DFT results

Crystal	Symmetry	Case	Theory	Remark	Result	expt.
ZrN	-	(10-10) film, about 8 Å thick	DFT (PBE)	-	electron work function 3.42 eV	-
orthorhombic Ni1 P1	Pbca, no. 61	(010) surface, 3.4 Å thick film	DFT (PBEsol)	-	average nearest-neighbor distance 2.170 Å; distance between the top and bottom atomic planes of the slab 1.855 Å; closest atom–atom distance 2.170 Å	-
orthorhombic Nb1 O10 Ta3	Amm2, no. 38	arsenic dopant on an oxygen site (AsO) (site 3 of 6), 1 of 20 replaced	DFT (LDA)	doubtful: it includes the strain energy of another functional's geometry	energy of substitution 6.26 eV	-
monoclinic As4 Ga3 In3 Sb2	Cm, no. 8	(010) surface, 6.4 Å thick film	DFT (PBEsol)	-	surface energy σ 0.58 J m-2	-
orthorhombic Al2 Ga1 P3	Imm2, no. 44	(010) surface, 17.4 Å thick film	DFT (PBEsol)	-	ionization potential (IP) 5.54 eV	-
monoclinic Al4 As3 In2 P3	Cm, no. 8	-	DFT (r2SCAN)	-	cell volume per atom 23.3 Å³ per atom	-
marcasite LiO2	-	(001) surface, 3.9 Å thick film	PET-OMat-S (machine-learned potential)	-	surface energy σ 0.31 J m-2	-
cubic Au1 Rb1	Pm-3m, no. 221	-	DFT (r2SCAN)	-	lattice parameter a 4.101 Å; ρ_calc 6.802 g/cm^3; average nearest-neighbor distance 3.551 Å; mean interatomic distance between rubidium and its 8 nearest neighbouring atoms 3.551 Å	a = 4.098 Å (293 K, diffraction), density 6.78 g/cm³ (CsCl type)
monoclinic Cd4 Hg1 Te8 Zn3	C2, no. 5	-	PET-OMat-S (machine-learned potential)	-	E_form -0.42 eV/atom	-
BC8 C	-	tin at a substitutional site (SnC), 1 of 32 replaced	DFT (PBE)	doubtful: it includes the strain energy of another functional's geometry	energy of substitution 10.53 eV	-
trigonal Hf1 Se4 Ti1	P-3m1, no. 164	bromine dopant on a selenium site (BrSe) (next to 3 Ti), 1 of 16 replaced	PBE+D3(BJ)	-	energy of substitution -0.52 eV	-
trigonal Al1 As6 Ga3 In2	P31m, no. 157	-	SevenNet-l3i5+D3(BJ) (machine-learned potential)	-	cell volume per atom 24.7 Å³ per atom	-
rhombohedral Al2 Ga2 In3 O12 Sc1	R3, no. 146	-	DFT (PBE)	doubtful	directionally averaged hole effective mass (harmonic mean) 2.672 mₑ	-
rhombohedral Ni4 Pd1	R-3m, no. 166	(10-11) surface, 8.8 Å thick film	DFT (PBEsol)	-	net magnetic moment μ 0.61 μB per atom	-
B20 MnSi	P213	(001) surface, 9.0 Å film	DFT (LDA)	-	net magnetic moment μ 0.78 μB per atom	-
4H-PbI2	P6_3mc, no. 186	2D sheet, 3-layer stack	r2SCAN+rVV10	-	cleaving energy 0.19 J m-2	-
In4PAsSb2	R3m	neutral P-on-Sb antisite (site 2 of 2), 32-atom cell, from the pure elements	DFT (PBE)	doubtful: it includes the strain energy of another functional's geometry	defect formation energy -0.55 eV	-
wurtzite AlAs	P6_3mc, no. 186	(11-20) surface, 12.0 Å thick film	PBE0@PBE	-	ionization potential (IP) 6.16 eV	AlAs (F-43m): ionisation energy 6 eV
orthorhombic Mo7 N8 W1	Pmm2, no. 25	tin dopant on a molybdenum site (SnMo) (site 3 of 5), 1 of 14 replaced	DFT (r2SCAN)	-	energy of substitution 3.75 eV	-
cubic C3 Ge1 Si4	P-43m, no. 215	-	DFT (PBEsol)	doubtful	average DOS within approximately ±0.4 eV of the Fermi level 0.101 states/eV per atom	-
hexagonal N5 Nb3 Ti2	P-6m2, no. 187	hafnium dopant on a titanium site (HfTi), dopant: Hf, 16.7%	DFT (LDA)	-	lattice parameter a 2.908 Å; c 13.90 Å; average distance from the dopant site to its 6 nearest neighbors 2.197 Å; volumetric strain based on volume per atom 1.340 %	-
tetragonal Ge3 Si1	P-4m2, no. 115	neutral missing germanium atom (VGe) (next to 2 Ge and 2 Si), 32-site supercell	DFT (PBE)	-	avg. 1NN radial relaxation around the defect (+ outward, − inward) -0.202 Å; max. displacement of host atoms 0.354 Å	-
hexagonal Pb1 Se2 Ta1	P-6m2, no. 187	(11-20) surface, 7.0 Å thick film	SevenNet-0 (machine-learned potential)	-	surface energy σ 0.54 J m-2	-
full-Heusler VMn2Si	-	-	DFT (PBE)	-	net magnetic moment μ 0.23 μB per atom	-
orthorhombic B2 Nb1 Ti1	Amm2, no. 38	neutral missing titanium atom (VTi), 28-site supercell	DFT (PBEsol)	doubtful: the average over energy may be far from the value at the Fermi level itself, and can even change the other way	average DOS within approximately ±0.4 eV of the Fermi level 0.438 states/eV per atom	-
tetragonal Mo1 Ni1	P4/mmm, no. 123	-	DFT (PBEsol)	-	average DOS within approximately ±0.2 eV of the Fermi level 1.097 states/eV per atom; mean Fermi speed 3.835 10⁵ m/s; G_Hill 98.93 GPa; E_VRH 263.6 GPa; elastic stiffness coefficient c11 459.3 GPa; elastic stiffness coefficient c12 118.0 GPa	-
monoclinic Al1 In2 N3	Cm, no. 8	-	r2SCAN+D4	-	calculated max. energy gap near E_F 0.919 eV; calculated energy separation between the highest filled and lowest empty states 0.919 eV	-
O3-NaScO2	-	hafnium dopant on a scandium site (HfSc), 1 of 7 replaced	DFT (PBEsol)	doubtful	cell spin magnetic moment 0.316 μ_B; largest single-site spin moment (m_max) 0.028 μ_B	-
hexagonal Ga1 In1 S1 Se1	P-6m2, no. 187	neutral indium on the gallium site (InGa), 32-site supercell	r2SCAN0	-	calculated max. energy gap near E_F 2.623 eV; calculated energy separation between the highest filled and lowest empty states 2.623 eV	-
GaAl3N4	P3m1	(11-20) surface, 7.8 Å film	PBE+D4	-	calculated lowest direct band-gap energy E_dir 2.479 eV	GaAl3N4 (alloy, P63mc): band gap 5.2 eV (film, doped, 295 K, photoluminescence)
Al5PAs4	Cm	(010) surface, 4.0 Å film	DFT (PBEsol)	-	calculated lowest direct band-gap energy E_dir 2.105 eV	-
rutile-type ZrO2	P4_2/mnm, no. 136	(001) surface, 8.1 Å thick film	DFT (PBEsol)	-	ionization potential (IP) 5.19 eV	-